cubic strontium titanium trioxide (#221), vanadium substitutional on titanium, 25% V by DFT-PBE → length of lattice vector a 3.924 Å, average distance from the impurity site to the 6 nearest atoms 1.935 Å, atomic volume change ΔΩ/Ω0 -1.280 %
NbWS3Te (Pmm2) by PBE+D3(BJ) → length of lattice vector a 3.296 Å, unit-cell parameter b 12.59 Å, length of lattice vector c 5.669 Å, mass per unit volume 7.066 g/cm³, average nearest-neighbor distance 2.476 Å, mean interatomic distance between tellurium and its 3 nearest neighbouring atoms 2.730 Å
niobium monophosphide (NbP) (#44), under +0.75% of biaxial strain in the (100) plane by DFT-PBEsol → length of lattice vector a 3.300 Å, unit-cell parameter b 3.344 Å, length of lattice vector c 11.37 Å
B3N2P (P3m1), C substituting for N (site 2 of 2), 1 in 8 by DFT-r2SCAN → length of lattice vector a 2.766 Å, length of lattice vector c 6.997 Å, average distance from the impurity site to the 4 nearest atoms 1.629 Å, atomic volume change ΔΩ/Ω0 -0.222 %
beta-TiCl3 (P63/mcm), Zr substituting for Ti, 16.7% Zr by PBE+D3(BJ) → length of lattice vector a 6.216 Å, length of lattice vector c 5.715 Å, average distance from the impurity site to the 6 nearest atoms 2.501 Å, atomic volume change ΔΩ/Ω0 2.466 %
CdHg₂Te₃ (#156) by DFT-r2SCAN → length of lattice vector a 4.650 Å, length of lattice vector c 11.37 Å, mass per unit volume 6.990 g/cm³, average nearest-neighbor distance 2.844 Å, minimum nearest-neighbour distance 2.842 Å
beryllium monoxide (BeO) (#136) by DFT-PBEsol → length of lattice vector a 4.614 Å, length of lattice vector c 2.690 Å; vs measured: a = 4.75, c = 2.74 Å (β, high-temperature phase, prepared at 2100 C, X-ray diffraction)
TaNb₂N₃ (#187) by DFT-r2SCAN → length of lattice vector a 2.947 Å, length of lattice vector c 8.641 Å
orthorhombic germanium(II) sulfide, point defect In_Ge, 6.25% In by rev-vdW-DF2 → length of lattice vector a 10.54 Å, unit-cell parameter b 3.672 Å, length of lattice vector c 4.344 Å, average distance from the impurity site to the 3 nearest atoms 2.670 Å, atomic volume change ΔΩ/Ω0 0.404 %
Li₇Pb₂ (#65) by DFT-r2SCAN → length of lattice vector a 10.03 Å, unit-cell parameter b 13.97 Å, length of lattice vector c 4.755 Å
WSSe, ultrathin sheet by DFT-PBE → length of lattice vector a 11.27 Å, distance between the outermost atomic planes 3.250 Å
diamond cubic Si (Fd-3m), P substituting for Si, 1 in 32 by DFT-PBEsol → length of lattice vector a 5.420 Å, average distance from the impurity site to the 4 nearest atoms 2.331 Å, atomic volume change ΔΩ/Ω0 -0.871 %
HgZn7Te8 (Pm) by DFT-PBEsol → length of lattice vector a 7.503 Å, unit-cell parameter b 4.332 Å, length of lattice vector c 14.37 Å, β (conventional cell) 100.0 °
Ca₂AsH (#123) by DFT-PBEsol → length of lattice vector a 4.708 Å, length of lattice vector c 3.845 Å
MgSnSSe (R3m), Ag substituting for Mg, 1 in 7 by DFT (LDA) → length of lattice vector a 3.918 Å, length of lattice vector c 19.37 Å, average distance from the impurity site to the 6 nearest atoms 2.748 Å, atomic volume change ΔΩ/Ω0 -0.967 %
GeP (C2/m) by PBE+D3(BJ) → length of lattice vector a 14.47 Å, unit-cell parameter b 3.680 Å, length of lattice vector c 8.986 Å; vs measured: a = 15.195, b = 3.634, c = 9.194 Å (single crystal, single-crystal X-ray diffraction, on the paper's own axes)
quicksilver (Hg), (101) surface slab, about 12 Å thick by DFT-PBEsol → length of lattice vector a 3.792 Å, unit-cell parameter b 5.043 Å, average nearest-neighbor distance 3.155 Å, distance between the outermost atomic planes 10.27 Å
YGa4AlN6 (P3m1), C substituting for N (site 6 of 6), 5.56% C by DFT-PBE → length of lattice vector a 3.292 Å, length of lattice vector c 16.18 Å, average distance from the impurity site to the 4 nearest atoms 1.996 Å, atomic volume change ΔΩ/Ω0 0.634 %
lanthanum aluminium oxide (LaAlO₃) (#74) by DFT-PBEsol → length of lattice vector a 5.339 Å, unit-cell parameter b 7.540 Å, length of lattice vector c 5.363 Å
Pt3Ge2 (Cmcm) by DFT-PBE → length of lattice vector a 3.547 Å, unit-cell parameter b 12.28 Å, length of lattice vector c 7.648 Å, mass per unit volume 14.56 g/cm³, average nearest-neighbor distance 2.590 Å, mean interatomic distance between germanium and its 7 nearest neighbouring atoms 2.620 Å
tantalum diarsenide (TaAs₂) (#12) by DFT-PBEsol → length of lattice vector a 9.345 Å, unit-cell parameter b 3.374 Å, length of lattice vector c 7.755 Å, β (conventional cell) 119.7 °; vs measured: a = 9.35, b = 3.388, c = 7.76 Å (on the paper's own axes)
CaCdAsI (#25) by DFT-PBE → length of lattice vector a 4.665 Å, unit-cell parameter b 4.990 Å, length of lattice vector c 6.846 Å, mass per unit volume 3.692 g/cm³, average nearest-neighbor distance 2.784 Å, mean interatomic distance between arsenic and its 4 nearest neighbouring atoms 2.722 Å
WMoTe₄ (#164), point defect Fe_Mo, 1 in 6 by rev-vdW-DF2 → length of lattice vector a 3.533 Å, length of lattice vector c 28.12 Å, average distance from the impurity site to the 6 nearest atoms 2.621 Å, atomic volume change ΔΩ/Ω0 -0.304 %
Si2GeSn (R3m) by DFT-r2SCAN → length of lattice vector a 4.090 Å, length of lattice vector c 20.10 Å, mass per unit volume 4.234 g/cm³, average nearest-neighbor distance 2.457 Å, shortest distance between non-H atoms 2.403 Å